Mo4S3Se5 (#8)
functional: revPBE
calculated maximum bandgap in the neighbourhood of the Fermi energy: 0.903 eV
calculated gap between the highest occupied and lowest unoccupied levels: 0.903 eV

ZrO2 (zirconium oxide) (#137), (100) surface, 10.9 Å thick layer
functional: GGA-PBE
remark: doubtful: the cells may differ in a second way, such as a distortion that only some of them made, so their differences needn't come from the stated change
conduction band minimum below the vacuum level: 2.35 eV
expt.: ZrO2 (phase not stated): electron affinity = 2.07 eV

BiS3Sb (#12), 2D sheet, 2 monolayers
functional: PBE+D3(BJ)
conduction band minimum below the vacuum level: 5.23 eV

SnPtS4 (tin platinum sulfide) (#12), 2D sheet, 2 monolayers
functional: HSE06@PBE
VBM depth below vacuum: 6.64 eV

Mo2S3Se (#156), neutral S on the Mo site (next to 6 S), vs. pure elements, 24 atoms/cell
functional: r2SCAN+D3(BJ)-ATM
defect formation enthalpy ΔHf: 6.75 eV

BiSb3Se2S4 (Cm)
functional: PBE+D3(BJ)
remark: doubtful: the gap is so narrow that the bands may be crossed or inverted
calculated band gap: 0.08 eV

AlAs2Ga3P2 (#1), Pb-for-Al substitution, 1 out of 4
functional: GGA-PBEsol
remark: doubtful
net spin magnetization integrated over the cell: 0.408 μB
largest local spin magnetic moment μ_spin: 0.043 μB

BaCa2PbO (P4/mmm)
functional: GGA-PBE
cell parameter a: 5.026 Å
unit cell dimension c: 5.378 Å

InGaTe2 (indium gallium telluride), Ge-for-Ga substitution in a sheet, 25% Ge doping
functional: DFT-LDA
remark: doubtful
work function φ: 4.53 eV

SnGeS3 (P21/c)
functional: rev-vdW-DF2
volume per atom: 24.4 Å3/atom
expt.: volume = 24.47 Å³/atom (diffraction)

Ti-Mo compound TiMo, slab cut parallel to the (010) plane, ~12 Å slab cut parallel to {110} of the cubic parent structure, with Ni occupying the outermost Ti sites
functional: r²SCAN
magnetic moment: 0.20 Bohr magnetons per atom

Y-V-Al compound YVAl6 (#107)
functional: GGA-PBEsol
formation energy per atom: -0.28 eV/atom

HfFe6Ge6 (hafnium iron germanide) (#191), (10-11) surface, 11.3 Å thick layer
functional: GGA-PBEsol
remark: not the ground state
magnetic moment: 0.73 Bohr magnetons per atom

Ti2NbVSi8 (titanium niobium vanadium silicide) (#25)
functional: revPBE
electronic DOS in a window of about ±0.4 eV centered on the Fermi energy: 0.430 states/eV per atom

Ge3Sn (Cm)
functional: r²SCAN
mean Sn–neighbor distance (4 nearest neighbors): 2.614 Å

YNbO4 (Imm2), (010) surface, 13.2 Å film
functional: GGA-PBE
conduction band minimum below the vacuum level: 2.85 eV

GeO8SiZr2 (#82), neutral Zr vacancy defect (site 1 of 2), 24 atoms per supercell
functional: GGA-PBEsol
net spin magnetization integrated over the cell: 3.998 μB
largest local spin magnetic moment μ_spin: 0.499 μB

Sr6GaN5 (strontium gallium nitride) (#193)
functional: WC
calculated maximum bandgap in the neighbourhood of the Fermi energy: 0.463 eV
calculated gap between the highest occupied and lowest unoccupied levels: 0.261 eV

rock-salt AlAs (Fm-3m)
functional: r2SCAN+SOC
electronic DOS in a window of about ±0.4 eV centered on the Fermi energy: 0.311 states/eV per atom

Ca2Ti2MnO8 (calcium titanium manganese oxide) (#12), (110) surface, 15.6 Å thick layer
functional: optB88-vdW
conduction band minimum below the vacuum level: 3.72 eV

VSi2 (vanadium silicide), slab cut parallel to the (001) plane, approx. thickness 10 Å, Ta instead of the outermost V
functional: DFT-LDA
work function φ: 4.14 eV

HfSe2Te2Zr (#6), 2D sheet, 3 monolayers
functional: GGA-PBE
remark: doubtful
work function φ: 4.76 eV

GeO4Si(100) surface (#31), 7.0 Å thick layer
functional: HSE06@PBE
calculated smallest valence-to-conduction band gap at the same k-point: 2.909 eV

La3NbO14TaY3 (#1)
functional: r²SCAN
mean Nb–neighbor distance (6 nearest neighbors): 1.989 Å